Simulation summary

germanium selenide, nanosheet, under an in-plane biaxial strain of +1.5% | PW91 | electron effective mass: 0.23 m_e
NiCu₂Ti (F-43m, cubic) | SevenNet-0 (machine-learned potential) | volume: 12.7 Å³/atom
Au6SbAsO8 (P23) | LDA | calculated band gap: 0.00 eV
HfWC (P3m1, trigonal) | PET-OMat-S (machine-learned potential) | shear modulus (Hill average): 103.2 GPa | Young's modulus (Hill average): 267.5 GPa | elastic constant C11: 396.1 GPa | elastic constant C12: 122.3 GPa | elastic constant C13: 135.6 GPa | elastic constant C33: 393.7 GPa
CdZn₂O₃ (P6₃mc, hexagonal) | PBEsol | volume: 13.1 Å³/atom
PbMgSeTe (P3m1, trigonal) | PBE (remark: without LO-TO splitting) | highest zone-center phonon: 257 cm-1
lutetium tantalate (I-4m2, tetragonal) | MACE-MPA-0 (machine-learned potential) | volume: 14.5 Å³/atom [lab value: LuTaO4 (P2/c): volume 11.92 Å³/atom (diffraction)]
half-Heusler ThNiSn | AM05 | formation energy: -0.70 eV/atom
zirconium silicate (F-43m, cubic) | SCAN | electron effective mass: 0.66 m_e
NiCu (Pm-3m, cubic) | MEAM (force field) | energy relative to the CuPt type structure: 140.7 meV/atom
ordered Zr₀.₇₅Ti₀.₂₅N (P4/mmm, tetragonal), biaxially strained by +1.5% in the (001) plane, cell otherwise fixed | LDA | density of states within about 0.2 eV of the Fermi level: 0.389 states/eV per atom | energy relative to the unstrained cell: 10.88 meV/atom | mean in-plane stress, positive in tension: 9.968 GPa
WGe2 (I4/mmm), at 3 GPa | PBEsol | lattice constant a: 3.289 Å | lattice constant c: 8.154 Å | density: 12.39 g/cm³ | mean distance to the nearest neighbour: 2.667 Å | shortest distance from Ge to its first shell of neighbours: 2.661 Å | longest distance from Ge to its first shell of neighbours: 2.746 Å [lab value: WGe2 (MoSi2 type, I4/mmm) at ambient pressure: density 12.1 g/cm³ (X-ray density, Ge-rich limit of homogeneity range, X-ray powder diffraction); WGe2 (β, MoSi2 type, I4/mmm): a = 3.32, c = 8.192 Å (synthesised at high pressure)]
ordered RuGe₀.₂₅Si₀.₇₅ (R3, rhombohedral) | vdW-DF2 (remark: doubtful: it includes the strain energy of another functional's geometry) | formation energy: -0.12 eV/atom
yttrium tantalate (P-4m2, tetragonal) | r2SCAN | formation energy: -3.33 eV/atom [lab value: YTaO4 (M' monoclinic, P2/c): formation enthalpy -2067 kJ/mol, or -3.571 eV/atom (powder, 298 K, oxide melt solution calorimetry with literature oxide enthalpies)]
ordered Ga₀.₅Al₀.₅As (P3m1, trigonal), P3m1 chemical order, 17% hetero-pairs | GFN1-xTB (tight binding) | volume: 22.8 Å³/atom
HfTiNbN₃ (P-3m1, trigonal) | PET-OMat-S (machine-learned potential) | volume: 10.8 Å³/atom
In3GaSe4 (P3m1), -2% biaxial strain in the (10-10) plane | HSE06@PBE | calculated band gap: 0.83 eV
Mg₃CdZn₄O₈ (Pm, monoclinic), biaxially strained by +1.2% in the (001) plane | r2SCAN | energy relative to the unstrained cell: 1.871 meV/atom | mean in-plane stress, positive in tension: 2.111 GPa
SnPb3C2Ge2 (P3m1) | PBE | density of states within about 0.2 eV of the Fermi level: 0.241 states/eV per atom
Cd₂TiSnO₆ (R3, rhombohedral), biaxially strained by +2% in the (0001) plane, cell otherwise fixed | PBEsol | electron effective mass: 0.31 m_e
ordered In₀.₅Ga₀.₅Te (P6₃mc, hexagonal) | PBE+D3(BJ) | lowest optical phonon at the zone centre (negative if imaginary): 18.81 cm⁻¹
SbBP₂ (P-3m1, trigonal) | LDA | density of states within about 0.2 eV of the Fermi level: 0.265 states/eV per atom
ordered PtSi₀.₅Ge₀.₅ (Pmc2₁, orthorhombic) | PBEsol | density: 13.11 g/cm³ | mean distance to the nearest neighbour: 2.435 Å | lattice constant a: 3.665 Å | lattice constant b: 5.999 Å | lattice constant c: 5.658 Å | mean distance from the Pt site to its 10 nearest neighbours: 2.702 Å
mercury telluride (P3₂21, trigonal), biaxially strained by +1% in the (0001) plane | PBE | strain normal to the (0001) plane: -0.389 %